First-principles data

SnZnSe2 (P4/mmm)
functional: DFT-PBE
remark: without LO-TO splitting
highest phonon wavenumber at q = 0 (without LO–TO splitting): 126 cm^-1

1T-Li2MnO2, uniaxial strain ε = +0.5% along [0001]
functional: DFT-PBEsol
remark: without LO-TO splitting
highest phonon wavenumber at q = 0 (without LO–TO splitting): 570 cm^-1

B6NP3Sb2 (P3m1)
functional: MACE-MPA-0 (machine-learned potential)
remark: without LO-TO splitting
highest phonon wavenumber at q = 0 (without LO–TO splitting): 847 cm^-1

PbGeF8 (C2/m)
functional: PET-MAD-S 1.6+D3(BJ) (machine-learned potential)
remark: without LO-TO splitting
highest phonon wavenumber at q = 0 (without LO–TO splitting): 789 cm^-1

ZrNbCN (P4/mmm), uniaxial strain ε = -1.5% along [001]
functional: DFT-r2SCAN
remark: without LO-TO splitting
highest phonon wavenumber at q = 0 (without LO–TO splitting): 580 cm^-1

Cd2Sn2S3Se (Pm)
functional: MACE-MPA-0 (machine-learned potential)
remark: without LO-TO splitting
highest phonon wavenumber at q = 0 (without LO–TO splitting): 217 cm^-1

wurtzite aluminum nitride (P63mc), (11-20) biaxial strain, ε = +2.4%
functional: MEAM (force field)
remark: without LO-TO splitting
highest phonon wavenumber at q = 0 (without LO–TO splitting): 780 cm^-1
observed: AlN (F-43m): highest zone-centre phonon = 646 cm⁻¹ (film, infrared spectroscopic ellipsometry)

TiSiO4 (titanium orthosilicate) (P-421m), keeping the GeSiO4 lattice
functional: DFT-PBE
remark: without LO-TO splitting
highest phonon wavenumber at q = 0 (without LO–TO splitting): 890 cm^-1